Sr3ZnPtO6 (R-3c): calculated and measured properties

### Volume
| source | value | notes |
|---|---|---|
| expt. | 13.65 Å³/atom | 293 K, diffraction |
| PBE | 14.06 Å³/atom | calculated |
| HSE06+D3 | 13.09 Å³/atom | calculated |
| r2SCAN | 13.6 Å³/atom | calculated |
| MACE-MPA-0 (machine-learned potential) | 14.14 Å³/atom | calculated |

### Lattice constant a
| source | value | notes |
|---|---|---|
| expt. | 9.627 Å | 293 K, diffraction |
| r2SCAN | 9.601 Å | calculated |
| PBE | 9.691 Å | calculated |

### Debye temperature
| source | value | notes |
|---|---|---|
| expt. | 396 K | powder, calorimetric, low-temperature heat capacity fit |
| r2SCAN | 411 K | calculated |

### Lattice constant c
| source | value | notes |
|---|---|---|
| expt. | 11.229 Å | single crystal, 293 K, single-crystal diffraction |
| PBE | 11.41 Å | calculated |
| r2SCAN | 11.24 Å | calculated |